First-principles data

Task: estimate the HSE06 hybrid DFT result for orthorhombic Nb2InB2 (space group Cmmm, no. 65).
Answer: B0 163 GPa

Q: What does DFT (PBEsol) give for tetragonal germanium (Ge) (space group P4_2/mnm, no. 136)?
A: The B0 is 58 GPa.
Experimentally, Ge (diamond, Fd-3m) has a bulk modulus of 76 GPa.

Q: What does DFT (PBEsol) give for tetragonal Nb2ReZn (space group P4/mmm, no. 123)?
A: The B0 is 206 GPa.

Q: What does HSE06 hybrid DFT give for cubic Cu3AuSn4Sb4 (space group P-43m, no. 215)?
A: The B0 is 68 GPa.

Task: estimate the DFT-LDA result for cubic La3CAs (space group Pm-3m, no. 221).
Answer: B0 72 GPa

Task: estimate the MACE-MPA-0 (machine-learned potential) result for orthorhombic Ga3AlP2Sb2 (space group Pmm2, no. 25).
Answer: B0 63 GPa

Task: estimate the PET-OMat-S (machine-learned potential) result for tetragonal Hg5Zn2Te7 (space group I-4m2, no. 119).
Answer: B0 35 GPa

Q: What does PET-OMAD-S (machine-learned potential) give for orthorhombic LaAuInGa2 (space group Imm2, no. 44)?
A: The B0 is 78 GPa.

Q: What does SevenNet-l3i5 (machine-learned potential) give for YCuAl2 (space group Cmcm) (remark: doubtful: it relaxed to a cell whose proportions differ from the given one's by over 8%)?
A: The B0 is 87 GPa.

Q: What does DFT (PBEsol) give for hexagonal Ti6TaAlC4 (space group P-6m2, no. 187)?
A: The B0 is 179 GPa.

Q: What does PET-OMAD-S (machine-learned potential) give for cubic Al3Ge (space group Pm-3m, no. 221)?
A: The B0 is 73 GPa.

Task: estimate the DFT (PBEsol) result for cubic Zr6AuSn (space group Pm-3, no. 200).
Answer: B0 121 GPa

Q: What does SevenNet-l3i5 (machine-learned potential) give for monoclinic Lu4O4HF3 (space group Pm, no. 6)?
A: The B0 is 138 GPa.

Q: What does HSE06 hybrid DFT give for rhombohedral RbTlGe2Cl6 (space group R3, no. 146)?
A: The B0 is 3 GPa.

Task: estimate the DFT-LDA result for scheelite-type yttrium arsenate.
Answer: B0 172 GPa
Experimentally, it has a bulk modulus of 149 GPa (powder, 295 K, synchrotron XRD in a diamond-anvil cell).

Task: estimate the DFT (PBEsol) result for rhombohedral Rb2PbSe2O8 (space group R-3m, no. 166).
Answer: B0 39 GPa

Q: What does PET-OMAD-S (machine-learned potential) give for tetragonal Hf2NbSi (space group P4/mmm, no. 123)?
A: The B0 is 129 GPa.

Task: estimate the r2SCAN meta-GGA result for B2 RuGa (space group Pm-3m).
Answer: B0 228 GPa

Task: estimate the HSE06 hybrid DFT result for tetragonal Ni8Al3B (space group P422, no. 89).
Answer: B0 163 GPa

Task: estimate the SevenNet-l3i5 (machine-learned potential) result for orthorhombic CaCrOS (space group Cmc2_1, no. 36) (remark: doubtful: it relaxed to a cell whose proportions differ from the given one's by over 8%).
Answer: B0 46 GPa

Q: What does HSE06 hybrid DFT give for tetragonal Ti4PtPd (space group P4/mmm, no. 123)?
A: The B0 is 167 GPa.

Q: What does DFT (PBEsol) give for Co2Pt8ZnCd (space group I4/mmm)?
A: The B0 is 239 GPa.

Q: What does PET-OMat-S (machine-learned potential) give for tetragonal Ag2HgSiS4 (space group I-42m, no. 121)?
A: The B0 is 55 GPa.

Q: What does DFT (PBEsol) give for trigonal BaCaAu2Ag2 (space group P-3m1, no. 164)?
A: The B0 is 55 GPa.